Computed values

We ran r2SCAN on Ni2Pt7 (space group P-31m) and found that its bulk modulus is 247 GPa.
We ran r2SCAN on Sc2O2Se (space group P-3m1) and found that its volume is 14.3 Å³/atom.
When the (1 1 0) face of Mg2SnSiP4 (space group I-4) is calculated with band alignment (HSE06, as a correction to r2SCAN+rVV10), the limiting barrier from CdTe by HSE06 is 0.23 eV, the barrier for holes from CdTe by HSE06 at the most stable face is 0.23 eV and the barrier for electrons from CdTe by HSE06 at the most stable face is 0.52 eV.
When Ba3GeO5 (space group P4/mmm) is calculated with r2SCAN, the computed band gap is 2.99 eV.
We ran r2SCAN on palmierite-type Ba3V2O8 and found that its electronic permittivity is 3.68, its lowest optical vibration at Γ is 41 cm⁻¹ and its highest vibration at Γ, with the longitudinal shift is 935 cm⁻¹.
When Zn16ReP7N24 (space group Cm) is calculated with r2SCANh, the computed band gap with spin-orbit coupling is 1.80 eV, the density is 5.82 g/cm³ and the energy above competing phases is 26 meV/atom.
We ran r2SCAN+rVV10 on CsTi8Sb9 (space group P-6m2) and found that its mean surface energy of the equilibrium shape is 0.80 J/m², its share of the equilibrium shape on its main form of face is 51 %, its flatness of the equilibrium shape is 2.02, its elongation of the equilibrium shape is 1 and its formation energy of a 5 nm particle is -0.383 eV per atom.
We ran r2SCAN on interstitial hydrogen in ZrTiN2 (space group R-3m) and found that its binding energy of one added H atom is -1.40 eV, its volume that one added H atom takes up is 2.5 Å³ and its change of the cell's net moment with one H atom added is 0.00 μB.
We ran r2SCAN+U+rVV10 on Tl2Ti5O11 (space group C2/m) and found that its density is 5.99 g/cm³ and its energy above competing phases is 19 meV/atom.
When Cd(OH)F (space group Pnma) is calculated with r2SCAN+rVV10, the density is 5.25 g/cm³, the energy above competing phases is 35 meV/atom and the cohesive energy is 3.54 eV/atom.
When the (001) surface of Ga5Al3F22 (space group P1) is calculated with band alignment in G0W0 (on r2SCAN's bands), the ionisation energy by G0W0 is 11.45 eV and the electron affinity by G0W0 at the most stable face is 3.20 eV.
When NaNiVO4 (space group R-3) is calculated with r2SCAN+U, the computed band gap is 3.09 eV.
When the (112) surface of ScRh2Sb (space group I4/mmm) is calculated with r2SCAN, the surface energy is 1.08 J/m2.
We ran r2SCAN on the (1 0 0) face of Sm3Ru2Ge4 (space group C2/m) and found that its work function is 2.69 eV.
When the (21-34) face of NaSbTe2 (space group R-3m) is calculated with r2SCAN+rVV10, the surface energy is 0.40 J/m2.
We ran r2SCAN on KRh2GeO6 (space group P2_1/m) and found that its bulk modulus is 69 GPa.
We ran HSE06 on KCuHfSe3 (space group P21/m) and found that its computed least direct gap is 1.40 eV and its computed band gap with spin-orbit coupling is 1.34 eV. In experiments on it, the band gap is 1.3 eV (powder, diffuse reflectance).
When K2Pb2O3 (space group I213) is calculated with HSE06, the magnetic moment is 0.00 μB/atom.
We ran a Pourbaix diagram (r2SCAN+rVV10, with tabulated energies of ions and oxides) on CuTe2O4Br (space group Pca21) (pH: 7) and found that its driving force to decompose in water at pH 7 and 1.23 V is 0.37 eV per atom, its share of its atoms other than O and H that dissolve or leave as gas at pH 7 and 1.23 V is 67 % and its volume of the solids with oxygen that it turns into at pH 7 and 1.23 V, over its own is 0.3.
When Hg3Cd7F20 (space group C2/m) is calculated with r2SCAN+rVV10, the magnetic moment is 0.00 μB/atom.
We ran r2SCAN+rVV10 on AgMgInTe3 (space group C222_1) and found that its bulk modulus is 42 GPa.
We ran r2SCAN+rVV10 on SnS (space group P21/c) (no spin) and found that its computed band gap is 0.93 eV. In experiments on SnS (herzenbergite, Pnma), the band gap is 1.1 eV (indirect).
When CdTe (space group Pm-3n) is calculated with r2SCAN+rVV10, the bulk modulus is 33 GPa. In the lab, CdTe (F-43m) shows a bulk modulus of 42.1 GPa.
We ran r2SCAN on Ba2PbUO6 (space group P2_1/c) and found that its volume is 17.7 Å³/atom.